Simulation summary

compound & space group & system & experiment & functional & remark & result \\
\hline
HfMoGe4 & C2/m & - & - & GGA-PBEsol & - & DOS within ~0.2 eV of EF 0.301 states/eV per atom; arithmetic mean of the Voigt and Reuss shear moduli 109.8 GPa; Young's modulus (Voigt–Reuss–Hill average) 262.9 GPa; Poisson's ratio (Hill) 0.197; longitudinal acoustic velocity (polycrystalline average) 5.474 km/s; transverse wave speed cT in a polycrystalline solid 3.363 km/s \\
cadmium tin selenide (Cd4SnSe5) & I4/mmm, #139 & -2% uniaxial strain parallel to [110] & - & r²SCAN & - & lowest Γ-point phonon frequency excluding acoustic modes (imaginary reported as negative) 32.19 cm⁻¹ \\
Ba2BrPb2SbSe2 & I4/mmm, #139 & - & - & HSE & - & average electron effective mass 0.19 m0 \\
Li-Pd-Al compound LiPdAl2 & Fm-3m, #225 & - & volume = 13.81 Å³/atom (diffraction) & r2SCAN+rVV10 & - & mean atomic volume 14 Å³/atom \\
silver calcium chloride (Ag2CaCl4) & C2/m, #12 & - & - & MACE-MPA-0 (machine-learned potential) & without LO-TO splitting & highest phonon wavenumber at q = 0 (without LO–TO splitting) 225 cm⁻¹ \\
vanadium selenide (V3Se2) & I4/mmm, #139 & - & - & r2SCAN+D3(BJ) & - & ΔEf -0.6 eV per atom \\
thortveitite-type indium germanate & C2/m, #12 & - & volume = 12.73 Å³/atom (300 K, diffraction) & r2SCAN+D3(BJ) & - & mean atomic volume 13 Å³/atom \\
rutile germanium dioxide & P4_2/mnm, #136 & +1% uniaxial strain parallel to [110] & unstrained GeO2 (rutile, P42/mnm): band gap = 4.68 eV & HSE & - & computed band-gap energy 3.7 eV \\
Br2Cs2I4Th & C2/m, #12 & - & - & HSE & doubtful: it includes the strain energy of another functional's geometry & mixing energy relative to Cs2ThI6 and Cs2ThBr6 in the P-3m1 structure -0.722 meV per atom \\
lithium rhenium chloride (LiReCl6) & C2/m, #12 & - & - & HSE & doubtful & computed band-gap energy 0.6 eV \\
barium zincate (BaZnO2) & Cmcm, #63 & biaxial ε∥ = +2%, (010) plane & unstrained BaZnO2 (P3121): volume = 17.00 Å³/atom (diffraction) & HSE & - & mean atomic volume 16 Å³/atom \\
AlBGaInP4 & Pm, #6 & -3.6% uniaxial strain parallel to [001] & - & HSE & - & computed band-gap energy 1.3 eV \\